chalcopyrite CuBS₂, Re-for-Cu substitution (ReCu), substituted fraction x = 1/8 by PET-OMat-S (machine-learned potential) → substitution energy E_sub 4.04 eV
Li₂HfBr₆ in P3̄1m, #162, sheet, 1L by HSEsol → ionization potential 8.09 eV
Li₃NbO₄(010) surface in Pmn2₁, #31, t_film = 11.2 Å by r²SCAN → ionization potential 6.60 eV
Nb₆Mo₅Ge in C2/m, #12, neutral vacant Nb site (VNb) (next to 1 Ge, 7 Mo and 6 Nb), cell size N_atoms = 24 by r²SCAN → density of states within about 0.4 eV of the Fermi energy 0.726 states/eV per atom
ZrNi₆Ge₆ in P3̄1m, #162, Al-for-Ge substitution (AlGe) (site 2 of 3), substituted fraction x = 1/18 by r²SCAN → substitution energy E_sub -0.83 eV
GaBP₂(112̄0) surface in P3m1, #156, t_film = 7.0 Å by PET-OMat-S+D3(BJ) (machine-learned potential) → surface formation energy 0.77 J/m²
Ti₅Pt₄Pd in P4/mmm, #123, neutral vacant Ti site (VTi) (site 2 of 3), 40-atom cell, chemical potentials of the pure elements by BEEF-vdW (remark: doubtful: it includes the strain energy of another functional's geometry) → formation energy E_f 1.90 eV
GaAl2P2Sb in I-4m2, (100) surface, 6.0 Å film by PET-OMat-S (machine-learned potential) → surface formation energy 0.68 J/m²
BaTa₄O₆ in P4/mmm, #123, K-for-Ba substitution (KBa), substituted fraction x = 1/4 by HSE06 (remark: doubtful: it includes the strain energy of another functional's geometry) → substitution energy E_sub 1.39 eV
Rh₄NiSi₂(101̄1) surface in R3̄m, #166, t_film = 10.3 Å by PBEsol → surface formation energy 2.40 J/m²
half-Heusler TiRhSb by PET-MAD-S 1.6 (machine-learned potential) (remark: without LO-TO splitting) → highest-frequency Γ mode without LO–TO splitting 231 cm-1
Y₆NiI₁₀ in P1̄, #2, Hf-for-Y substitution (HfY) (site 1 of 3), substituted fraction x = 1/12 by r²SCAN → substitution energy E_sub 2.27 eV
Ta₃W₂Mo₄ in P3̄m1, #164 by HSE06 → density of states within about 0.4 eV of the Fermi energy 0.416 states/eV per atom
LaNiZn in P6̄2m, #189 by r²SCAN → mass density 7.390 g/cc, average nearest-neighbor distance ⟨dNN⟩ 2.743 Å, unit-cell edge length a 7.240 Å, cell parameter along the c axis 3.906 Å, average distance from Ni to its 6 nearest neighbors 2.783 Å; vs measured: a = 7.285, c = 3.938 Å (single crystal, single-crystal diffraction)
UMoC₂(001) surface in Pnma, #62, t_film = 11.0 Å by r²SCAN → work function 4.80 eV
L12 PdCu3 in Pm-3m, (311) surface, 6.6 Å film by HSE06 (remark: doubtful) → density of states within about 0.2 eV of the Fermi energy 0.257 states/eV per atom
Hf₃VC₄ in Pm3̄m, #221, neutral vacant Hf site (Va_Hf), cell size N_atoms = 32 by r²SCAN → average outward movement of the atoms coordinating the defect site 0.064 Å, largest host-atom relaxation distance 0.232 Å
Rh4Cu2Ag3 in Immm by LDA → optical reflectance for 589 nm light 68.01 %, index of refraction at 589 nm 2.652, extinction coefficient at 589 nm 4.452, index of refraction at 193 nm 1.002, extinction coefficient at 193 nm 1.547
CuAlTe₂, sheet by PBEsol → CBM depth below vacuum 3.37 eV
ScCuSSe(100) surface in C2/m, #12, t_film = 18.6 Å by PBEsol → surface formation energy 0.40 J/m²
Ag4Zn in C2/m, (110) surface, 10.2 Å film by r²SCAN+SOC → work function 4.07 eV
TaMnRuGa in F4̄3m, #216 by PBEsol+DMFT → highest long-lived on-site d-electron moment in the paramagnetic (PM) phase 1.039 μB, max. instantaneous d moment 2.125 μB
Sc₂SnN(112̄0) surface in P6₃/mmc, #194, t_film = 4.9 Å by HSE06 → density of states within about 0.2 eV of the Fermi energy 0.605 states/eV per atom
Ta2MoGe2Si4 in C2, (001) surface, 6.6 Å film by HISS+SOC → computed electronic band gap 0.00 eV